Simulation summary

Within r2SCAN+rVV10, Nb4Te3 (space group R-3m) is found to have a volume per atom of 21 A^3/atom. Within rev-vdW-DF2, Sn4C3Ge (space group P3m1) (+1% uniaxial strain along [1-100]) is found to have an a-axis lattice constant of 3.732 Å, a lattice constant c of 12.70 Å, a density of 6.354 g cm⁻³, an average nearest-neighbor distance of 2.260 Å, a minimum first-shell distance around C of 2.207 Å and a longest C bond length in the first coordination shell of 2.259 Å. Within PET-OMat-S (machine-learned potential), ScGe2SbTe5 (space group P3m1) (remark: doubtful: it includes the strain energy of another functional's geometry) is found to have a heat of formation of -0.4 eV/atom. V2Co3Cu3 (space group C2/m) (-4.5% uniaxial strain along [001]) was studied in DFT-PBE, where its electronic DOS in a window of about ±0.2 eV centered on the Fermi energy equals 0.663 states/eV per atom, its strain energy equals 9.286 meV atom⁻¹ and its longitudinal stress in uniaxial tension (+) or compression (−) equals -5.314 GPa. In3Ga3NAs5 (space group Pm) (+1.6% uniaxial strain along [001], other dimensions held) was studied in DFT (LDA), where its strain energy equals 2.516 meV atom⁻¹ and its longitudinal stress in uniaxial tension (+) or compression (−) equals 2.215 GPa. A sheet of ReMoSe3S was studied in PBE+SOC, where its electronic DOS in a window of about ±0.2 eV centered on the Fermi energy equals 0.458 states/eV per atom. Within DFT-r2SCAN, AgCdCoF6 (space group P-31c) is found to have a magnetic moment per atom of 0.4 μB/atom. A sheet of LaZrBr2 (+3.6% biaxial strain in its plane) was studied in DFT-r2SCAN (remark: doubtful), where its E_vac − EF equals 4.4 eV. Within MACE-MPA-0 (machine-learned potential), Fe5Pt3 (space group Im-3m) is found to have a volume per atom of 14 A^3/atom. Within revPBE, half-Heusler MnNiSb (space group F-43m) is found to have an electronic DOS in a window of about ±0.2 eV centered on the Fermi energy of 0.254 states/eV per atom, an average vF of 7.893 10⁵ m/s, a spin polarization around the Fermi energy of 93.14 % and a maximum spin magnetic moment on a single atom of 3.670 Bohr magnetons. As measured, it has an ordered moment of 3.85 μB (for Mn, XMCD sum rules). Within DFT-PBEsol, HfZrNi2Si4 (space group Pm) (-0.75% biaxial strain in the (001) plane) is found to have a longest Si bond length in the first coordination shell of 2.917 Å and a lattice strain perpendicular to the (001) planes of 0.861 %. TbFe4P12 (space group Im-3) was studied in DFT-PBE, where its volume per atom equals 14 A^3/atom.